* Ni$_{5}$Hf$_{3}$ [Cmcm], (112)-oriented surface, non-spin-polarized: r²SCAN surface energy per unit area 2.08 J m⁻²
* Ga$_{24}$In$_{7}$MnN$_{32}$ [P$\bar{4}$3m]: r2SCANh (remark: the magnetic order is undecided) site magnetic moment (max.) 3.25 μB, magnetisation μ$_{0M}$ 0.06 T
* KSn3Te4 [Cmmm], (010) surface: GGA-PBEsol surface energy per unit area 0.18 J m⁻²
* Pd4GaGe [Pnma], (210) surface: r²SCAN surface energy per unit area 1.33 J m⁻²
* Sc4P3Te [P63/mmc]: r2SCAN+rVV10 formation energy per atom -1.68 eV/atom
* Pd$_{2}$TlTe$_{3}$ [P$\bar{3}$m1]: r2SCAN+rVV10 net magnetic moment μ 0.00 Bohr magnetons per atom
* CaRh6Si3Sb [P-6m2]: r²SCAN crystal density 8.47 g/cm3, energy above the lowest-energy combination of other phases 79 meV atom⁻¹, cohesive energy (E$_{coh}$) 5.46 eV/atom, DOS at the Fermi level 0.31 per eV per atom
* chalcopyrite SnZnP$_{2}$ [I$\bar{4}$2d], (116)-oriented surface: r²SCAN surface energy per unit area 0.91 J m⁻²
* Cd$_{4}$HgTe$_{5}$ [R3m], neutral vacancy on the mercury sublattice (VHg): r2SCAN+rVV10 vacancy-induced change in total magnetic moment 0.00 μB
* CaH$_{2}$P$_{2}$O$_{7}$ [C2/c]: HSE calculated band gap 7.70 eV
* Ti2Co3Pt3 [Pmmm]: r²SCAN site magnetic moment (max.) 1.50 μB, magnetisation μ$_{0M}$ 0.29 T, absolute DOS spin polarization at E$_{F}$ 84 %
* Hf$_{5}$Ge$_{3}$ [P6$_{3}$/mcm], (0001)-oriented surface: r²SCAN (remark: on the Hf side of (0001), with the saddle 0.95 eV below the gas) E$_{a}$(H$_{2}$O(g) dissociative adsorption, r2SCAN) 0.00 eV
* SnGe3O8 [Immm], Bi on Sn's site: the study of a defect (r2SCAN, against HSE06's band edges, with one trapped carrier's self-interaction removed) E$_{f}$(defect) at E$_{F}$ = (E$_{V}$ + E$_{C}$)/2 for the most favorable chemical potentials 1.72 eV
* chalcopyrite InLiSe$_{2}$: HSE calculated band gap 2.60 eV [observed: InLiSe2 (orthorhombic, Pna21): band gap = 2.86 eV (direct)]
* ilmenite TiCdO$_{3}$ [R$\bar{3}$]: DD-r2SCANH with spin-orbit coupling calculated band gap 5.23 eV [observed: TiCdO3 (R-3): band gap = 3.98 eV (film, 125.07 nm, UV-Vis transmission)]
* GaK$_{3}$S$_{3}$ [P2$_{1}$/c]: r²SCAN formation energy per atom -1.33 eV/atom